DFT results

Formula	Space group	Case	Functional	Remark	Result	measured
thallium indium disulfide-III	-	-	r2SCAN+rVV10	-	formation energy -0.7 eV per atom	-
antiperovskite Ti3AlN	-	-	DFT (r2SCAN)	-	width of the hyperbolic range of photon energy 0.00 eV; chroma C* 6; lightness L* 78; redness a* -6; yellowness b* 1; least plasma energy over polarisations 2.14 eV	-
Ge5Te6	R-3	(0001) slab	DFT (r2SCAN)	may be polar	surface energy 0.2 J/m²	-
AGGS	I-4	-	DFT (r2SCAN)	-	formation energy -0.5 eV per atom	-
half-Heusler ScNiSb	-	-	Boltzmann equation in r2SCAN	-	share of the lattice thermal conductivity that is tunnelling between modes at 300 K by the Boltzmann equation in r2SCAN 0.35 %; ratio of the best direction's lattice thermal conductivity to the worst's at 300 K by the Boltzmann equation in r2SCAN 1.00; lattice thermal conductivity in its worst direction at 300 K by the Boltzmann equation in r2SCAN 14.38 W/(m K); mean width of the phonons, as a share of their frequency, at 300 K by the Boltzmann equation in r2SCAN 0.47 %; mean lattice thermal conductivity at 300 K by the Boltzmann equation in r2SCAN 14.38 W/(m K)	thermal conductivity = 8.1 W/(m K) (295 K, measured total)
V10In6C	P-31m	-	DFT (r2SCAN)	-	bulk modulus 69 GPa	-
YFe5Si3	P4/mmm	-	DFT (r2SCAN)	-	volume 14 Å³ per atom	-
Cs6KPt	C2/c	-	anisotropic Eliashberg theory in r2SCAN	-	superconducting temperature by anisotropic Eliashberg theory in r2SCAN 0.0 K	-
magnesiochromite (magnesium chromite)	-	-	DFT (r2SCAN)	-	shear modulus 75 GPa; Young's modulus 198 GPa	-
BiGaTeO6	P-31c	-	DFT (r2SCAN)	-	density 7.21 g/cm³; energy above competing phases -19 meV/atom; cohesive energy 4.20 eV/atom	-
ZnNi2O3(O2)	C2/m	-	DFT (r2SCAN)	-	shear modulus 31 GPa; Young's modulus 84 GPa	-
Ba8Ca3Nb5O24	I4/mmm	-	r2SCAN, for the best-conducting or the mean polarisation	above a zero of ε1 at 0.41 eV that is too damped to count	energy of the lowest plasmon for the best-conducting or the mean polarisation 12.98 eV	-
MgAgIn14	P4/mmm	-	isotropic Eliashberg theory in r2SCAN	-	superconducting temperature by isotropic Eliashberg theory 3.4 K	-
BaZn3Al2	Cmcm	(001) slab	r2SCAN+rVV10	-	work function 3.8 eV	-
SrCaGe	Pnma	(102) surface	DFT (r2SCAN)	-	surface energy 0.8 J/m²	-
CdIn4Sb4S	R3m	-	r2SCAN+rVV10	-	bulk modulus 47 GPa	-
Ge2SeS2	Cc	-	perturbation theory (r2SCAN)	-	electronic permittivity, as AMSET was given it 6.1	-
BiAlTeO6	P-31c	-	DD-RSH-CAM with spin-orbit coupling	-	computed excess of the least direct gap over the band gap by DD-RSH-CAM 0.24 eV	-
Ti3SnO8	P2/m	-	hybrid DFT (HSE06)	-	computed least direct gap 3.50 eV; computed band gap with spin-orbit coupling 3.50 eV; density 5.04 g/cm³; energy above competing phases 39 meV/atom	-
Zr4C3O	Cmmm	-	DFT (r2SCAN)	-	volume 13 Å³ per atom	-
Cu3AlSe4	I-42m	temperature: 300, grain: 1	DFT (r2SCAN)	without scattering by electrons; metallic, and in good metals electrons carry most of the heat; the lattice part leaves out scattering by electrons, so may be too high	lattice thermal conductivity in its best direction at 300 K by the Boltzmann equation in r2SCAN 10.80 W/(m K); mean lattice thermal conductivity with one isotope of each element at 300 K by the Boltzmann equation in r2SCAN 10.89 W/(m K); lattice thermal conductivity along a at 300 K by the Boltzmann equation in r2SCAN 10.64 W/(m K); lattice thermal conductivity along b at 300 K by the Boltzmann equation in r2SCAN 10.64 W/(m K); lattice thermal conductivity along c at 300 K by the Boltzmann equation in r2SCAN 10.80 W/(m K)	-
ZnGa2TeSe3	P2/m	-	r2SCAN+rVV10	-	shear modulus 18 GPa; Young's modulus 46 GPa	-
Sc3GaO6	R-3	-	Boltzmann equation in r2SCAN	-	share of the lattice thermal conductivity that is tunnelling between modes at 300 K by the Boltzmann equation in r2SCAN 6.36 %; ratio of the best direction's lattice thermal conductivity to the worst's at 300 K by the Boltzmann equation in r2SCAN 1.09; lattice thermal conductivity in r2SCAN at 300 K in the worst direction 12.0 W/(m K); mean width of the phonons, as a share of their frequency, at 300 K by the Boltzmann equation in r2SCAN 1.53 %; mean lattice thermal conductivity at 300 K by the Boltzmann equation in r2SCAN 12.73 W/(m K)	-
tricalcium aluminate	I4/mmm	-	hybrid DFT (HSE06)	-	lattice thermal conductivity in HSE06 at 300 K in the best direction 7.88 W/(m K)	-